Calculated properties

GFN1-xTB (tight binding) gives a sheet of WMoS4 (+0.75% biaxial strain in its plane) an electron band mass of 0.47 m_e.

CHGNet 0.3.0 (machine-learned potential) gives cubic perovskite BaNbO$_{3}$ (space group No. 221) ([110] axis strained uniaxially by +1.5%) a volume per atom of 14.4 Å^3/atom. Experiment gives unstrained BaNbO3 (Pm-3m) a volume of 13.18 Å³/atom (diffraction).

PBEsol predicts that ScInO3 (space group Cm) has a D$_{calc}$ of 5.489 g/cm³, a mean nearest-neighbor separation of 2.056 Å, an a-axis lattice constant of 12.04 Å, a cell parameter along the b axis of 3.217 Å, a unit cell dimension c of 6.788 Å and a conventional unit-cell parameter β of 106.9 degrees.

PBE+D3(BJ) gives In3GaSe4 (space group Pm) an incompressibility of 28 GPa.

MACE-MPA-0 (machine-learned potential) gives Cd2SSe (space group P-4m2) (+3.6% shear strain between [100] and [001]) a lowest optical phonon frequency at Γ (imaginary shown as negative) of 43.21 cm^-1.

PBEsol gives LuNbO$_{4}$ (space group No. 115) (at 12 GPa) (remark: doubtful) a calculated E$_{g}$ (direct) of 2.183 eV.

PET-MAD-S 1.6 (machine-learned potential) predicts that WP2 (space group Cmc21) (-1% uniaxial strain along [010]) has a strain energy of 1.626 meV/atom and a stress along the uniaxial loading direction (positive for tension) of -3.484 GPa.

r2SCAN gives NbMnCoAl (space group No. 216) (-0.5% equibiaxial strain in (001)) a calculated E$_{g}$ (direct) of 0.401 eV.

PBEsol gives ordered HgSe$_{0.2}$Te$_{0.8}$ (space group No. 8) (-0.5% equibiaxial strain in (001)) a longest Hg–neighbour distance in the first coordination sphere of 2.823 Å and an ε$_{zz}$ (z normal to the (001) plane) of 0.621 %.

PBE+U gives Mg$_{2}$VO$_{4}$ (space group No. 227) (magnetic ordering: ferromagnetic) (remark: doubtful) a degree of spin polarisation around E$_{F}$ of 100 %.

PBE+D3(BJ) predicts that NbCl$_{5}$ (space group No. 14) has a volume per atom of 29.6 Å^3/atom. When it is measured, the volume is 26.72 Å³/atom (diffraction).

HSE06 predicts that a 2D sheet of SnPtS$_{2}$Se$_{2}$ (under an in-plane biaxial strain of +2.4%) has an ionization energy of 6.30 eV.

PBEsol predicts that ZrV$_{2}$ (space group No. 227) (with the lattice vectors of ZrFe$_{2}$) has a Voigt-Reuss-Hill Poisson ratio ν$_{VRH}$ of 0.426, a polycrystalline longitudinal elastic wave velocity v$_{l}$ of 6.236 km/s, a S-wave velocity of the polycrystalline material of 2.237 km/s and a θ$_{D}$ from the mean sound velocity of 315.3 K. As measured, unstrained ZrV2 (Laves phase, Fd-3m) has a Debye temperature of 219 K (calorimetric).

PBEsol predicts that CaCNAs (space group R3m) has a calculated E$_{g}$ (direct) of 1.456 eV.

PBEsol predicts that stannite Cu2HgGeS4 (space group I-42m) (on the lattice of Cu2HgSnS4) has a mean nearest-neighbor separation of 2.349 Å and a mean Ge-site bond distance (CN = 4) of 2.306 Å.

PBEsol predicts that ordered PdGe$_{0.5}$Si$_{0.5}$ (space group No. 11) (+2.4% equibiaxial strain in (001)) has a longest Pd–neighbour distance in the first coordination sphere of 3.042 Å and an ε$_{zz}$ (z normal to the (001) plane) of -2.450 %.